formula & space group & method & average volume per atom [Å^3/atom] & experiment \\
\hline
KAgIn2Se2 & P-3m1, trigonal & SevenNet-0 (machine-learned potential) & 27.3 & - \\
LaYAl2O6 & I-42m, tetragonal & DFT (PBEsol) & 10.4 & - \\
Si7C & P-43m, cubic & DFT (r2SCAN) & 17.3 & - \\
Pb4SnSeTe4 & R3m, rhombohedral & PET-OMAD-S (machine-learned potential) & 31.9 & - \\
Lu2Zn17 & R-3m & DFT (r2SCAN) & 15.2 & volume 15.85 Å³/atom (diffraction) \\
TiMoSi4 & F222, orthorhombic & DFT (PBEsol) & 13.6 & - \\
InGa2P3 & Cm & SevenNet-l3i5 (machine-learned potential) & 22.6 & - \\
Rh2Cu3Al5 & Cm, monoclinic & DFT (PBE) & 14.5 & - \\
Ba2SrZrSn2O9 & P3m1, trigonal & DFT (PBE) & 14.6 & - \\
CaCdSn4Cu2O8 & I4mm, tetragonal & r2SCAN+D3(BJ) & 14.5 & - \\
NaTaO3 & R3c & DFT (PBEsol) & 11.9 & NaTaO3 (Pnma): volume 12.54 Å³/atom (diffraction) \\
In2BAs3 & Cm, monoclinic & DFT (PBEsol) & 22.4 & - \\
MgCd3SnSiO8 & R3m, rhombohedral & DFT (r2SCAN) & 12.2 & - \\
I-gold(I) bromide & - & PET-MAD-S 1.6+D3(BJ) (machine-learned potential) & 27.8 & volume 27.85 Å³/atom (diffraction) \\
SnSiO4 & I-4 & DFT (LDA) & 15.8 & - \\
Hf3Co3Ge2Si & P-6, hexagonal & MACE-MPA-0 (machine-learned potential) & 15.0 & - \\